Computed values

When cubic Laves phase Be2Ti (at p = 9 GPa) is calculated with SevenNet-l3i5 (machine-learned potential), the volume is 10.1 Å3/atom.

When chalcopyrite cadmium germanium phosphide is calculated with PBE, the volume is 23.1 Å3/atom. When it is measured, the volume is 22.15 Å³/atom (diffraction).

We ran PBE+U on Ba3Cr2O14Si4 [C2, monoclinic] and found that its volume is 13.7 Å3/atom.

We ran r2SCAN on vanadium tungsten nitride (VWN) [Cm, monoclinic] and found that its volume is 11.4 Å3/atom.

When ordered Ca0.75Sr0.25 [Pm-3m, cubic] is calculated with SCAN, the volume is 45.6 Å3/atom.

When ordered Sn0.125Ge0.625Si0.25 [R3m, rhombohedral] is calculated with PBE, the volume is 24.3 Å3/atom.

We ran PBEsol on ordered W0.5Mo0.5Si2 [P2, monoclinic] ((001) plane strained biaxially by -3%) and found that its volume is 12.7 Å3/atom.

We ran PBEsol on lithium silver sulfide (LiAgS) [P4/nmm, tetragonal] and found that its volume is 15.4 Å3/atom.

We ran PBE on CMg3Te [Pm-3m, cubic] ((001) plane strained biaxially by +0.8%) and found that its volume is 18.4 Å3/atom.

We ran Stillinger-Weber (force field) on Hg2CdSeTe2 [I-4m2] and found that its volume is 31.9 Å3/atom.

We ran SevenNet-l3i5 (machine-learned potential) on ordered InP0.25As0.5Sb0.25 [R3m, rhombohedral] ((0001) plane strained biaxially by +2%) and found that its volume is 31.3 Å3/atom.

We ran GFN1-xTB (tight binding) on AlB3N3P [Imm2] and found that its volume is 11.1 Å3/atom.

When perovskite potassium nickel trifluoride [Pm-3m, cubic] ((001) plane strained biaxially by +1.6%) is calculated with r2SCAN (remark: doubtful), the volume is 12.7 Å3/atom.

We ran PBEsol on ClIn2PPd3 [R3m, rhombohedral] and found that its volume is 18.6 Å3/atom.

When ordered SnS0.5Se0.5 [Pmc2_1, orthorhombic] is calculated with LDA, the volume is 24.1 Å3/atom.

We ran rev-vdW-DF2 on Tl2GeCl3I3 [R3m] (+3% biaxial strain in the (0001) plane) and found that its volume is 33.9 Å3/atom.

When ordered Zr0.25Ti0.75N [C2/m, monoclinic] ((010) plane strained biaxially by +1%) is calculated with MACE-MPA-0 (machine-learned potential), the volume is 10.4 Å3/atom.

We ran PBE on C2SiTi [Cm, monoclinic] ((001) plane strained biaxially by +2.4%) and found that its volume is 12.2 Å3/atom.

We ran r2SCAN on RuGe2 [Cmce] and found that its volume is 16.2 Å3/atom.

We ran PBE+D3(BJ) on ordered ZnTe0.75S0.25 [P-43m, cubic] and found that its volume is 26.1 Å3/atom.

When zinc blende silver bromide is calculated with GFN1-xTB (tight binding), the volume is 31.6 Å3/atom. When AgBr (Fm-3m) is measured, the volume is 24.04 Å³/atom (diffraction).

When the Ce-Mg compound CeMg [Pm-3m, cubic] is calculated with PW91, the volume is 27.8 Å3/atom. In experiments on it, the volume is 29.61 Å³/atom (diffraction).

We ran PBE on CuInS2 (copper indium sulfide) [R3m, rhombohedral] and found that its volume is 20.4 Å3/atom. As measured, CuInS2 (I-42d) has a volume of 21.04 Å³/atom (diffraction).

We ran LDA on TaZrS4 [P-6m2] and found that its volume is 19.4 Å3/atom.